First-principles data

compound	space group	case	observed	theory	calculated band gap [eV]
CdZnSSe	R3m	-	Cd0.5Zn0.5S0.5Se0.5 (wurtzite, P63mc): band gap = 2.45 eV (film, 300 K, optical transmission)	DFT-HSE06	2.29
ZrPt	-	(001) film, about 8 Å thick, with Ni for the outermost Pt	-	DFT-PBEsol	0.00